DFT results

NbYN2 (P6_3/mmc, No. 194) / RPA@r2SCAN / E_f: -1.58 eV atom⁻¹
InK2CsCl6 (R3, No. 146) / PBEsol / frequency of the lowest Γ-point optical mode (negative values denote imaginary frequencies): 40.44 cm-1
V3Te4 (P6_3/m, No. 176) / PBEsol / volume: 22.3 Å^3/atom; vs experimental value: V3Te4 (C2/m): volume = 22.29 Å³/atom (diffraction)
TlPtHfLi (F-43m, No. 216) / PET-OMAD-S (machine-learned potential) / longitudinal wave velocity of the polycrystalline aggregate: 3.729 km s⁻¹ / polycrystalline transverse sound velocity: 1.851 km s⁻¹ / θ_D from the mean sound velocity: 240.3 K